{"compound": "LuIn2GaO6", "space_group": "P-6m2", "system": "on the lattice of ScIn2GaO6", "method": "DFT-PBE", "bulk modulus [GPa]": 187}
{"compound": "hexagonal germanium carbide", "space_group": "P63/mmc, hexagonal", "method": "DFT (LDA)", "remark": "doubtful: the gap is so narrow that the bands may be inverted", "hole eff. mass (directional harmonic avg.) [m_e]": 0.397}
{"compound": "tetragonal GaAlSb2", "space_group": "P-4m2, tetragonal", "method": "DFT-PBEsol", "cell volume per atom [A^3/atom]": 29.0}
{"compound": "trigonal Cd6S5Se", "space_group": "P3m1, trigonal", "method": "DFT-PBEsol", "elastic constant C13 [GPa]": 43.38, "elastic constant C33 [GPa]": 93.43, "elastic constant C44 [GPa]": 14.55, "Poisson's ratio ν_H in the Hill approximation": 0.369, "longitudinal wave speed c_L in a polycrystal [km/s]": 4.077, "polycrystalline shear wave velocity [km/s]": 1.859}
{"compound": "trigonal Ga4SeS3", "space_group": "P3m1, trigonal", "method": "PBE+D3(BJ)", "a-axis length [Å]": 3.649, "unit-cell edge length c [Å]": 15.58, "density [g/cm³]": 4.196, "average nearest-neighbor distance [Å]": 2.387}
{"compound": "trigonal CuCd2Zn3O6", "space_group": "P3m1, trigonal", "method": "DFT-PBE", "average DOS within approximately ±0.4 eV of the Fermi level [states/eV per atom]": 0.259, "spin polarisation of the electronic states near the Fermi level [%]": -41.02, "largest atomic spin magnetic moment [μB]": 0.391}
{"compound": "AgHgIn6", "space_group": "P-6m2", "method": "DFT-PBEsol", "theoretical band gap [eV]": 0.00}
{"compound": "tetragonal La2GaScO6", "space_group": "P4/mmm, tetragonal", "system": "under 10 GPa", "method": "DFT (LDA)", "theoretical E_g (direct) [eV]": 2.795}
{"compound": "tetragonal InScN2", "space_group": "P-4m2, tetragonal", "method": "DFT-PBEsol", "hole eff. mass (directional harmonic avg.) [m_e]": 1.103, "Hill shear modulus [GPa]": 44.04, "Young's modulus (Voigt–Reuss–Hill average) [GPa]": 119.7, "elastic constant C11 [GPa]": 232.5, "elastic constant C12 [GPa]": 76.59}
{"compound": "orthorhombic Zn3S2Se", "space_group": "Imm2, orthorhombic", "system": "(010) biaxial strain, ε = -3%", "method": "Stillinger-Weber (force field)", "energy difference ΔE with respect to the unstrained lattice [meV/atom]": 16.86, "avg. in-plane stress (+ = tension) [GPa]": -4.554}
{"compound": "orthorhombic HfTa3Si4", "space_group": "Pmma, orthorhombic", "system": "under 6 GPa", "method": "DFT (LDA)", "a-axis length [Å]": 3.526, "cell length b [Å]": 7.476, "unit-cell edge length c [Å]": 9.165, "density [g/cm³]": 11.46, "average nearest-neighbor distance [Å]": 2.564, "minimum distance from Hf to its nearest neighbors [Å]": 2.601}
{"compound": "wurtzite indium nitride", "space_group": "P63mc, hexagonal", "system": "ε_biax = +1.5% in the (10-10) plane, all other strains zero", "experiment": "InN (F-43m): highest zone-centre phonon = 457 cm⁻¹ (film, Raman scattering)", "method": "DFT-PBEsol", "remark": "without LO-TO splitting", "highest optical phonon frequency at Γ [cm-1]": 537}
{"compound": "monoclinic MoGeSi", "space_group": "Cm, monoclinic", "method": "MACE-MPA-0 (machine-learned potential)", "bulk modulus [GPa]": 189}
{"compound": "Ru4SbP", "space_group": "P4mm", "method": "DFT-r2SCAN", "ΔE_f [eV atom⁻¹]": -0.01}
{"compound": "hexagonal BaPtPb", "space_group": "P-6m2, hexagonal", "method": "DFT-PBEsol", "cell volume per atom [A^3/atom]": 29.5}
{"compound": "In3GaSe3S", "system": "sheet, +0.75% biaxial strain in its plane", "method": "DFT (LDA)", "VBM depth below vacuum [eV]": 5.99}
{"compound": "monoclinic tungsten diphosphide", "method": "DFT-PBE", "average DOS within approximately ±0.2 eV of the Fermi level [states/eV per atom]": 0.303}
{"compound": "Pb2TiSnO6", "space_group": "I4mm", "system": "at 3 GPa", "method": "DFT-PBE", "remark": "doubtful: the cell's symmetry or starting geometry may have kept it from a lower structure", "ΔV/V_0 [%]": -7.006}
{"compound": "L21 Co2FeAl", "experiment": "saturation moment per atom = 1.317 μB", "method": "DFT (LDA)", "magnetic moment per atom [μB/atom]": 1.21}
{"compound": "trigonal BAlN2", "space_group": "P3m1, trigonal", "method": "PET-MAD-S 1.6 (machine-learned potential)", "remark": "without LO-TO splitting", "highest optical phonon frequency at Γ [cm-1]": 1201}
{"compound": "tetragonal Li3BiTe4", "space_group": "I-42m, tetragonal", "method": "HSE06@PBE", "remark": "doubtful: the step to a band edge, which was taken from another method's bands, may not hold here", "theoretical band gap [eV]": 0.55}
{"compound": "monoclinic YGa2BN4", "space_group": "Pm, monoclinic", "system": "in the ScGa2BN4 lattice", "method": "DFT-PBE", "hole eff. mass (directional harmonic avg.) [m_e]": 1.268}
{"compound": "hexagonal Sc2Fe2N3Cl3", "space_group": "P-6m2, hexagonal", "method": "SevenNet-l3i5 (machine-learned potential)", "remark": "not the ground state", "ΔE_f [eV atom⁻¹]": -0.74}
{"compound": "rhombohedral AlCu", "space_group": "R-3m, rhombohedral", "system": "ε_biax = -3% in the (0001) plane, all other strains zero", "method": "MACE-MPA-0 (machine-learned potential)", "energy difference ΔE with respect to the unstrained lattice [meV/atom]": 21.13, "avg. in-plane stress (+ = tension) [GPa]": -9.057}